DFT results

| compound | space group | system | theory | theoretical E_g (direct) [eV] | measured |
|---|---|---|---|---|---|
| MoSSe | - | sheet, +2.4% uniaxial strain along a shortest lattice vector | GFN1-xTB (tight binding) | 1.261 | - |
| HfSnO4 | Cm | - | PBE0 | 5.332 | - |
| In2N3Sc | No. 36 | under uniaxial strain of +1% in the [001] direction, other dimensions fixed | HSE06 | 2.665 | - |
| CsCl-type CsAu | Pm-3m | -1.2% uniaxial strain along [001] | PBE+D4 | 1.547 | - |
| lead metastannate | No. 38 | - | RPBE | 1.868 | PbSnO3 (Fd-3m): band gap 2.8 eV (powder, UV-vis diffuse reflectance) |
| WMoSe4 | P-6m2 | -1% biaxial strain in the (0001) plane | rev-vdW-DF2 | 1.391 | unstrained WMoSe4 (alloy, P63/mmc): smallest direct gap 1.6 eV (80 K, reflectance) |
| Al2GaInO6 | No. 146 | under uniaxial strain of +2% in the [0001] direction, other dimensions fixed | r²SCAN+D3(BJ) | 4.099 | - |
| MoO8TaV | No. 8 | under 7.5 GPa pressure | r²SCAN | 1.846 | - |
| magnesium germanium nitride | No. 156 | biaxial ε_∥ = +2%, (0001) plane | r²SCAN | 0.359 | MgGeN2 (Pna21): band gap 4.28 eV (film, optical transmittance) |
| ClO4Tl | No. 216 | biaxial ε_∥ = +2.25%, (110) plane | GW (G0W0 from PBE) | 6.994 | - |
| rock-salt BaSe | Fm-3m | - | GW (G0W0 from LDA) | 3.078 | smallest direct gap 3.66 eV (NaCl structure, 2 K, at X) |
| scandium niobate | No. 4 | lattice fixed to that of YNbO4 | HSE06 | 4.312 | unstrained ScNbO4 (monoclinic wolframite-type, P2/c): band gap 4.8 eV (powder, UV-vis diffuse reflectance) |
| Au2WS4 | P-42m | +3% uniaxial strain along [110] | PBE0@PBE | 2.387 | - |
| barium tetrafluorostannate | No. 4 | lattice fixed to that of PbSnF4 | HSEsol | 5.090 | - |
| molybdenum diselenide | - | free-standing 2D crystal | PBE | 1.423 | - |
| SnPtS2Se2 | - | sheet | r²SCAN | 1.637 | - |